Within TPSS, Hf2C (P-3m1) (remark: doubtful: it includes the strain energy of another functional's geometry) is found to have an enthalpy of formation of -0.74 eV/atom. monoclinic C38H22 (No. 14) was studied in LDA, where its theoretical E_gap equals 1.25 eV. orthorhombic PtAg2CuSn2 (No. 71) was studied in r2SCAN, where its density of states within about 0.2 eV of the Fermi energy equals 0.342 states/eV per atom. Within PET-MAD-S 1.6 (machine-learned potential), hexagonal Hf2VB6 (No. 191) is found to have a C44 of 220.3 GPa, a Voigt-Reuss-Hill Poisson ratio ν_VRH of 0.150, a longitudinal wave velocity of the polycrystalline aggregate of 7.316 km s⁻¹, a transverse elastic wave velocity in the polycrystal of 4.694 km s⁻¹ and an elastic Debye temperature θ_D of 730.7 K. hcp nickel (No. 194) (-3% biaxial strain in (10-10), no Poisson relaxation) was studied in MACE-MPA-0 (machine-learned potential), where its frequency of the lowest Γ-point optical mode (negative values denote imaginary frequencies) equals 150.2 cm⁻¹. Within LDA+U, monoclinic Sr2CoN2O8 (No. 12) (at a pressure of 4 GPa) is found to have a maximum atom-resolved spin moment of 2.546 μB. Within HSE06, orthorhombic Ta3Ti3WIr5 (No. 35) (at a pressure of 5 GPa) is found to have a theoretical E_gap of 0.00 eV. Within M11, tetragonal germanium(IV) chloride (No. 121) (at a pressure of 6 GPa) is found to have a theoretical E_gap of 10.31 eV. ZrNbSe2Te2 (P-3m1) was studied in PBEsol+DMFT, where its theoretical E_gap equals 0.00 eV. Within r2SCAN, tetragonal FeNi4PdSb (No. 123) (cell parameters taken from FePt4PdSb) (remark: doubtful) is found to have a net magnetic moment μ of 0.00 μB per atom. Measurements on Pt2Li (Fd-3m) find a volume of 18.29 Å³/atom (diffraction). cubic Pt2Li (No. 227) was studied in HSE06, where its cell volume per atom equals 16.7 A^3/atom. tetragonal diniobium nitride (No. 141) was studied in PBEsol, where its density of states within about 0.2 eV of the Fermi energy equals 0.537 states/eV per atom. Li2Ga2SiS6 (Cc) was studied in PBEsol, where its directionally averaged hole effective mass (harmonic mean) equals 1.003 m₀, its Hill-averaged shear modulus G_H equals 20.31 GPa, its E_VRH equals 50.75 GPa, its Voigt-Reuss-Hill Poisson ratio ν_VRH equals 0.249 and its longitudinal wave velocity of the polycrystalline aggregate equals 4.666 km s⁻¹. 2H-tantalum ditelluride (No. 194) was studied in optB88-vdW, where its enthalpy of formation equals -0.31 eV/atom. orthorhombic Y3Cu4Ge4 (No. 71) was studied in vdW-DF2, where its theoretical E_gap equals 0.00 eV. Within r2SCAN, rhombohedral Pb2CdSn2S5 (No. 166) (+0.5% (0001) biaxial strain) is found to have a strain energy of 0.303 meV per atom and a direction-averaged in-plane stress σ_ip (positive for tension) of 0.454 GPa. trigonal NbMn8Ni3 (No. 156) was studied in SevenNet-l3i5 (machine-learned potential), where its C44 equals 71.72 GPa, its Voigt-Reuss-Hill Poisson ratio ν_VRH equals 0.365, its longitudinal wave velocity of the polycrystalline aggregate equals 6.542 km s⁻¹, its transverse elastic wave velocity in the polycrystal equals 3.012 km s⁻¹ and its elastic Debye temperature θ_D equals 445.7 K. Within r2SCAN, Ti6SiGe5 (C2) is found to have an average nearest-neighbor distance at the 7-coordinate Ti site of 2.675 Å. Within HISS, Ti3Sn (Cmcm) (at 12 GPa) is found to have a cell volume per atom of 16.2 A^3/atom. Within rVV10, tetragonal Pt3Ni4Cu (No. 139) is found to have a net magnetic moment μ of 0.44 μB per atom. Within evGW0@r2SCAN, orthorhombic GeN (No. 58) (remark: doubtful: the result may owe much to the strain of another method's geometry) is found to have a theoretical E_gap of 2.21 eV. monoclinic NbTa4PtAl2 (No. 6) (cell parameters taken from NbMo4PtAl2) was studied in r2SCAN+SOC, where its density of states within about 0.2 eV of the Fermi energy equals 0.474 states/eV per atom. LaHg2Cd (Fm-3m) was studied in LDA, where its longitudinal wave velocity of the polycrystalline aggregate equals 3.016 km s⁻¹, its transverse elastic wave velocity in the polycrystal equals 1.348 km s⁻¹ and its elastic Debye temperature θ_D equals 157.6 K. Within r2SCAN+D3(BJ), triclinic C8H6Cl4 (No. 2) (cell parameters taken from C8H6Br4) (remark: doubtful) is found to have an electron band mass of 3.12 m₀. Ge2N2O (Cmc21) (+2.25% shear strain between [100] and [010]) was studied in PBEsol, where its directionally averaged hole effective mass (harmonic mean) equals 1.469 m₀, its strain energy equals 0.908 meV per atom and its τ_shear equals 0.914 GPa. In the lab, Ge (Fd-3m) shows a volume of 22.64 Å³/atom (298 K, diffraction). Within SOGGA, simple hexagonal germanium is found to have a cell volume per atom of 18.0 A^3/atom. tetragonal Zr8Nb (No. 139) was studied in BEEF-vdW, where its density of states within about 0.2 eV of the Fermi energy equals 1.695 states/eV per atom. rhombohedral BaNiCu2 (No. 160) was studied in TASK, where its density of states within about 0.2 eV of the Fermi energy equals 0.511 states/eV per atom and its mean Fermi velocity ⟨v_F⟩ equals 5.488 10⁵ m/s. hexagonal Hg3S2Se (No. 186) was studied in r2SCAN, where its a-axis lattice constant equals 4.257 Å, its lattice constant c equals 20.91 Å, its density equals 7.540 g/cm3, its mean nearest-neighbour distance equals 2.591 Å, its shortest S–X distance (X in the first shell) equals 2.568 Å and its longest S–X distance (X = first-shell neighbor) equals 2.587 Å. tetragonal In4P3Bi (No. 121) was studied in GFN1-xTB (tight binding), where its C44 equals 26.98 GPa, its Voigt-Reuss-Hill Poisson ratio ν_VRH equals 0.337, its longitudinal wave velocity of the polycrystalline aggregate equals 4.028 km s⁻¹, its transverse elastic wave velocity in the polycrystal equals 1.995 km s⁻¹ and its elastic Debye temperature θ_D equals 214.9 K. tetragonal USnS (No. 129) was studied in PBEsol, where its density of states within about 0.2 eV of the Fermi energy equals 1.919 states/eV per atom, its spin polarization P close to the Fermi level equals 79.56 %, its Hill-averaged shear modulus G_H equals 57.48 GPa, its E_VRH equals 142.8 GPa, its C11 equals 169.9 GPa and its C12 equals 120.9 GPa. monoclinic BaSr2CdTe4 (No. 10) was studied in PBEsol, where its enthalpy of formation equals -1.27 eV/atom.